Simulation summary

Compound; Symmetry; System; Theory; Remark; Result; lab value
Ga2AlB2N5; Imm2; -; DFT-HSE06; -; "calculated smallest direct gap 4.210 eV; median photon energy of the optical transitions 10.62 eV"; -
Co3Pt2Al3; R-3m; -; DFT-HSE06; -; ΔEf -0.6 eV/atom; -
MnP-type PdSi; Pnma, no. 62; under 3 GPa; revTPSS; -; volume 14 Å3/atom; PdSi (Pnma) at ambient pressure: volume 14.51 Å³/atom (diffraction)
rhombohedral Hf2TaMn3; R-3m, no. 166; -; DFT-r2SCAN; -; "calculated density 12.07 g/cm3; mean nearest-neighbour distance 2.666 Å; lattice constant a 5.257 Å; c 12.12 Å; average nearest-neighbor distance at the 6-coordinate Ta site 2.526 Å"; -
trigonal AlSiO3; P-31m, no. 162; [1-100] axis strained uniaxially by -1%; TASK; doubtful; conduction-band effective mass 1.32 m_0; -
monoclinic CaHgAs; C2/m, no. 12; -; DFT-HSE06; -; ΔEf -0.8 eV/atom; -
monoclinic CaNiPt3S5O3; Cm, no. 8; -; BLYP; "not the ground state; doubtful: it includes the strain energy of another functional's geometry"; ΔEf -0.7 eV/atom; -
trigonal TaNb2SiC4; P3m1, no. 156; P3m1 atomic arrangement with 30% mixed pairs; BEEF-vdW; -; DOS near EF (about ±0.4 eV) 0.415 states/eV per atom; -
beta-O; R-3m; -; LDA+SOC; -; net spin moment 1.0 μ_B/atom; -
C7H7ClO4; P-1; -; HSE06+D3; -; maximum first-shell bond length around chlorine 1.720 Å; -
tetragonal Cu7Fe; I4/mmm, no. 139; -; DFT-PBEsol; -; volume 11 Å3/atom; -
hexagonal SrLiSb; P6_3/mmc, no. 194; -; MACE-MPA-0 (machine-learned potential); -; ΔEf -0.9 eV/atom; -
tetragonal WNi8; I4/mmm, no. 139; [100] axis strained uniaxially by +2.4%; optB88-vdW; -; DOS near EF (about ±0.2 eV) 1.179 states/eV per atom; -
rhombohedral ordered CdS0.5Te0.5; R3m, no. 160; R3m atomic arrangement with 50% mixed pairs; SevenNet-l3i5 (machine-learned potential); -; volume 31 Å3/atom; -
tetragonal Ba2MgCd4Al3; P-4m2, no. 115; -; DFT-PBEsol; -; ΔEf -0.2 eV/atom; -
tetragonal Ta2Ag9Ni; P4/mmm, no. 123; -; DFT-PBEsol; -; "calculated density 11.69 g/cm3; mean nearest-neighbour distance 2.814 Å; lattice constant a 4.036 Å; c 12.13 Å; average nearest-neighbor distance at the 12-coordinate Ag site 2.856 Å"; -
monoclinic C2H9N4O4P; Cc, no. 9; under 1 GPa; HSE06+D3; -; volume 9 Å3/atom; C2H9N4O4P (Cc) at ambient pressure: volume 9.31 Å³/atom (293 K, diffraction)
rhombohedral MoSbF6; R-3, no. 148; -; evGW0@r2SCAN; -; calculated VBM–CBM gap 4.8 eV; -
cubic Sc3CrN; Pm-3m, no. 221; -; DFT-PBEsol; not the ground state; volume 17 Å3/atom; -
K3Li2Nb5O15; P4/mbm; -1.5% biaxial strain in the (110) plane; DFT-HSE06; -; εzz (z normal to the (110) plane) 0.865 %; -
orthorhombic Cd2ZnSSe2; Cmc2_1, no. 36; [100] axis strained uniaxially by -1.2%; vdW-DF-cx; -; conduction-band effective mass 0.10 m_0; -
Ba2Au6Tl5Pb; Pm; -; DFT-HSE06; -; calculated VBM–CBM gap 0.0 eV; -
RuTiTaO6; P42nm; -1% biaxial strain in the (001) plane; DFT-PBEsol; -; "DOS near EF (about ±0.4 eV) 0.349 states/eV per atom; spin polarisation in the vicinity of the Fermi level -48.89 %; largest on-site spin moment 0.741 μB; energy difference ΔE with respect to the unstrained lattice 2.644 meV/atom; average of the two in-plane principal stresses (tension taken as positive) -3.587 GPa"; -
rhombohedral Au4In3Sn3Sb2; R3m, no. 160; biaxial ε∥ = +1%, (0001) plane; DFT-HSE06; -; DOS near EF (about ±0.4 eV) 0.376 states/eV per atom; -